{"compound": "zinc lanthanum tantalum nitride (Zn2LaTaN4)", "space_group": "I-4m2", "method": "r2SCAN", "calculated bandgap [eV]": 0.00}
{"compound": "lead gallium vanadium oxide (Pb2GaVO6)", "space_group": "Pmm2", "method": "RPBE", "calculated bandgap [eV]": 1.00}
{"compound": "cubic barium zirconate", "space_group": "Pm-3m", "system": "ε_biax = +2% in the (110) plane, all other strains zero", "measured": "unstrained BaZrO3 (cubic perovskite, Pm-3m): band gap = 4.8 eV (powder, UV-visible spectroscopy)", "method": "GW (G0W0@LDA)", "calculated bandgap [eV]": 4.63}
{"compound": "ordered Hf0.75Zr0.25O2", "space_group": "P-4m2", "system": "ε_biax = +3% in the (110) plane, all other strains zero", "method": "PBEsol", "calculated bandgap [eV]": 4.10}
{"compound": "RbKBrI", "space_group": "P4/mmm", "system": "+2.4% biaxial strain in the (001) plane", "method": "revPBE+D3", "calculated bandgap [eV]": 4.06}
{"compound": "CuC5N3H4S", "space_group": "P21", "system": "+1% isotropic strain within the (001) plane", "method": "optB88-vdW", "calculated bandgap [eV]": 1.31}
{"compound": "AlNbO4 (aluminum niobate)", "space_group": "P-4m2", "system": "lattice fixed to that of GaNbO4", "method": "HSE06", "calculated bandgap [eV]": 3.57}
{"compound": "KPb2PCl2", "space_group": "P-6m2", "method": "r2SCAN0", "calculated bandgap [eV]": 1.37}
{"compound": "scandium gallium oxide (ScGaO3)", "space_group": "P63/mmc", "method": "B3LYP", "calculated bandgap [eV]": 5.01}
{"compound": "Ge7C", "space_group": "Cm", "method": "r2SCAN", "calculated bandgap [eV]": 0.00}
{"compound": "MgMn2O4", "space_group": "Cmc21", "method": "vdW-DF-C09", "calculated bandgap [eV]": 0.24}
{"compound": "Hf2Ta3WC6", "space_group": "C2", "system": "-2% uniaxial strain along [100]", "method": "PBE", "calculated bandgap [eV]": 0.00}
{"compound": "NbWS3Se", "space_group": "P3m1", "method": "optB88-vdW", "calculated bandgap [eV]": 0.00}
{"compound": "ordered In0.5Ga0.5Se", "space_group": "R3m", "method": "revPBE+D3(BJ)", "calculated bandgap [eV]": 0.44}
{"compound": "magnesium tin oxide (MgSnO2)", "space_group": "P21/m", "system": "+1% strain applied along the [010] axis", "method": "revPBE+D3(BJ)", "calculated bandgap [eV]": 1.65}
{"compound": "SnO (tin monoxide)", "space_group": "P4/nmm", "system": "lattice fixed to that of PbO", "measured": "unstrained SnO (P4/nmm): band gap = 0.7 eV (indirect, optical absorption)", "method": "HSE06", "calculated bandgap [eV]": 1.62}